With DFT-HSE06, we obtain for the lithium nickel tin oxide Li₄NiSn₄O₁₂ (Pc) a calculated E_g^dir of 2.92 eV.
With DFT-HSE06, we obtain for LuMo(PO4)3 (R-3) a calculated E_g^dir of 3.00 eV.
With DFT-HSE06, we obtain for CsScO2 (P63/mmc) a calculated E_g^dir of 4.39 eV and a calculated E_g^SOC of 3.79 eV.
Calculations on GeSiSe₄ (I-4) with DFT-HSE06 yield a calculated E_g^dir of 3.07 eV.
With DFT-HSE06, we obtain for the calcium aluminum thorium oxide CaAl₂ThO₆ (P2₁/m) a calculated E_g^dir of 6.38 eV.
Calculations on the silver cadmium gallium sulfide AgCd₂GaS₄ (Pmn2₁) with DFT-HSE06 yield a calculated E_g^dir of 2.23 eV. Experimentally, it has a band gap of 2.15 eV (300 K).
Calculations on Cd2Sb2O7 (Imma) with DFT-HSE06 yield a calculated E_g^dir of 2.60 eV and a calculated E_g^SOC of 2.60 eV.
Calculations on the lithium strontium iridium oxide LiSr₂IrO₆ (I4/m) with DFT-HSE06 yield a calculated E_g^dir of 0.09 eV.
Calculations on the gadolinium zirconium oxide Gd₂Zr₂O₇ (Amm2) with DFT-HSE06 yield a calculated E_g^dir of 5.23 eV.
Calculations on Ag₂HgSiO₄ (Fmm2) with DFT-HSE06 yield a calculated E_g^dir of 1.55 eV.
Calculations on CsGa(SO4)2 (P-3) with DFT-HSE06 yield a calculated E_g^dir of 7.31 eV.
Calculations on the calcium vanadium oxide Ca₅V₃O₁₃ (P-6) with DFT-HSE06 yield a calculated E_g^dir of 4.03 eV.
Calculations on open-framework Si (Si24) with DFT-HSE06 yield a calculated E_g^dir of 1.09 eV. Experiment gives Si (Cmcm) a smallest direct gap of 1.39 eV (powder, optical absorption edge).
With DFT-HSE06, we obtain for Cu₂CdGeO₄ (C2/c) a calculated E_g^dir of 1.81 eV and a calculated E_g^SOC of 1.77 eV.
With HSE06+D3, we obtain for SiSe₂ (P4₂/nmc) a calculated E_g^dir of 2.12 eV, a calculated E_g^SOC of 1.80 eV, a mass per unit volume of 4.42 g/cc and an energy above the lowest-energy combination of other phases of 43 meV/atom. Experimentally, SiSe2 (phase not stated) has a band gap of 2.4 eV and a density of 3.665 g/cm³.
With DFT-HSE06, we obtain for DyBO₃ (C2/c) (remark: 4f levels left out) a calculated E_g^dir of 7.27 eV.
With DFT-HSE06, we obtain for K₂(NO₂)(NO₃) (P2₁/m) a calculated E_g^dir of 4.54 eV.
With DFT-HSE06, we obtain for InTeI (Pmn2₁) a calculated E_g^dir of 2.31 eV.
Calculations on Ba₆WH₆O₆ (R-3) with DFT-HSE06 yield a calculated E_g^dir of 3.70 eV.
With DFT-r2SCAN, we obtain for thortveitite-type In₂Si₂O₇ a calculated E_g^dir of 3.61 eV.
Calculations on NaSrWReO₈ (I-4) with DFT-HSE06 yield a calculated E_g^dir of 4.78 eV, a mass per unit volume of 5.75 g/cc and an energy above the lowest-energy combination of other phases of 29 meV/atom.
Calculations on Lu2TiO5 (Cmcm) with DFT-HSE06 yield a calculated E_g^dir of 4.88 eV.
With HSEsol, we obtain for ZrTe3O8 (Ia-3) a calculated E_g^dir of 5.14 eV, a mass per unit volume of 5.61 g/cc and an energy above the lowest-energy combination of other phases of -14 meV/atom.
Calculations on the lithium magnesium niobium nitride Li₅MgNbN₄ (Pmmn) with DFT-HSE06 yield a calculated E_g^dir of 4.13 eV.